First-principles data

With PBE0, we obtain for LiTiPtTl (space group F-43m) a computed band gap of 1.82 eV.
Calculations on fergusonite lanthanum niobate (space group C2/c) (biaxially strained by -1.2% in the (001) plane) with HLE17 yield a computed band gap of 3.11 eV. Measurements on unstrained LaNbO4 (monoclinic fergusonite, C2/c) find a band gap of 4.35 eV (powder, UV-vis diffuse reflectance).
Calculations on O4RhScZn (space group Imma) with GW (G₀W₀@HSE06) yield a computed band gap of 2.97 eV.
Calculations on FeIn (space group P6/mmm) with HSE yield a computed band gap of 0.00 eV.
Calculations on O8SeTe3 (space group C2) (under 4 GPa) with HSE yield a computed band gap of 4.30 eV.
With DFT-LDA, we obtain for HfS6SnZr (space group P312) (keeping the HfZrSnSe6 lattice) a computed band gap of 0.32 eV.
With DFT-LDA, we obtain for Au2CuZn (space group I-4m2) a computed band gap of 0.00 eV.
Calculations on HfO8Ti2Zr (space group Cmmm) with HSE yield a computed band gap of 3.75 eV.
With GGA-PBEsol, we obtain for AlAs2Ga5P4 (space group Pmm2) a computed band gap of 1.16 eV.
With HSE, we obtain for CN5V6 (space group Amm2) (keeping the Ta6CN5 lattice) a computed band gap of 0.00 eV.
With HSE, we obtain for As3Rh4SbSe4 (space group R3) a computed band gap of 1.34 eV.
With DFT-LDA, we obtain for AgAuBaSn2 (space group F222) a computed band gap of 0.00 eV.